triclinic potassium lithium lead oxide (KLi3PbO4) [P-1, #2] was studied in HSE06@PBE, where its calculated band gap equals 3.04 eV.
Within PET-OMAD-S (machine-learned potential), Sn2STe3 [P2/m] (remark: doubtful: it includes the strain energy of another functional's geometry) is found to have a formation energy of -0.16 eV per atom.
A neutral I vacancy in CsCl-type TlI [Pm-3m] (32-atom cell, I-rich) was studied in DFT (PBEsol), where its formation energy equals 2.16 eV.
A calcium substitutional on scandium (site 2 of 2) in monoclinic scandium yttrium nitride (Sc4Y3N7) [C2/m, #12] (8.33% Ca substitution) was studied in DFT (r2SCAN), where its calculated widest gap near the Fermi level equals 0.589 eV and its calculated gap between filled and empty levels equals 0.000 eV.
Within DFT (r2SCAN), a (0001) film of Al (about 12 Å thick, with Co for the outermost Al) (remark: doubtful) is found to have a density of states within about 0.2 eV of the Fermi level of 0.527 states/eV per atom.
A neutral scandium vacancy (site 2 of 2) in orthorhombic lanthanum scandium nitride (LaSc3N4) [Cmmm, #65] (pure-element reservoirs, 32-atom supercell) was studied in DFT (r2SCAN) (remark: doubtful: it includes the strain energy of another functional's geometry), where its formation energy equals 10.05 eV.
Within rigid-ion Morse (force field), a (11-20) slab of α-lithium aluminate [R-3m, #166] (14.0 Å thin film) is found to have a surface energy of 2.65 J/m².
Within rev-vdW-DF2, a neutral sulfur vacancy (site 1 of 4) in monoclinic WMo3S4Te4 [Pm, #6] (pure-element reservoirs, 24-atom supercell) is found to have a formation energy of 3.73 eV.
epsilon-indium sulfide was studied in PBE0@PBE, where its calculated band gap equals 2.13 eV. When In2S3 (I41/amd) is measured, the band gap is 2.1 eV.
Hf substituting for Zr (site 1 of 2) in Zr3NbC4 [R-3m] (1 in 12) was studied in DFT (PBEsol), where its lattice constant a equals 3.253 Å, its lattice constant c equals 31.92 Å, its mean distance from the doped site to its 6 nearest neighbours equals 2.308 Å and its change in volume per atom equals -0.176 %.
Within DFT (r2SCAN), neutral interstitial titanium in rhombohedral titanium carbide (Ti8C5) [R-3m, #166] (supercell size: 26 atoms) is found to have a density of states within about 0.4 eV of the Fermi level of 0.490 states/eV per atom.
Within PET-MAD-S 1.6+D3(BJ) (machine-learned potential), orthorhombic SrI2 (strontium iodide) [Pnma, #62] is found to have a volume of 42.1 Å³ per atom. When it is measured, the volume is 42.38 Å³/atom (diffraction).